DFT-r2SCAN gives InAlN2 [C2/m] a volumetric mass density of 6.615 g cm⁻³, a mean distance to the closest neighbouring atom of 2.102 Å, a cell length a of 16.13 Å, a length of lattice vector b of 3.092 Å, a c of 5.444 Å and a lattice parameter β (conventional cell) of 109.6 °.
DFT-PBE predicts that Na2TaNbO6 [Amm2] (+0.8% uniaxial strain along [010]) has a cell length a of 7.894 Å, a length of lattice vector b of 5.682 Å, a c of 5.669 Å, a volumetric mass density of 5.431 g cm⁻³, a mean distance to the closest neighbouring atom of 2.038 Å and a shortest Ta–neighbor distance in the first coordination shell of 1.932 Å.
PBE+D3(BJ) predicts that N₂SiZn [P-6m2, #187] (at 3 GPa) has an electronic density of states near the Fermi level (within about 0.2 eV) of 0.264 states/eV per atom and a mean Fermi velocity ⟨v_F⟩ of 5.138 10⁵ m/s.
Measurements on TiSe2 (P-3m1) find a C33 of 39 GPa (trigonal, single crystal, inelastic neutron scattering) and a C44 of 14.3 GPa. PBE+D3(BJ) gives 1T-TiSe2 [P-3m1] an elastic constant C13 of 17.76 GPa, an elastic constant C33 of 62.01 GPa, an elastic constant C44 of 22.66 GPa and an isotropic Poisson ratio (VRH) of 0.214.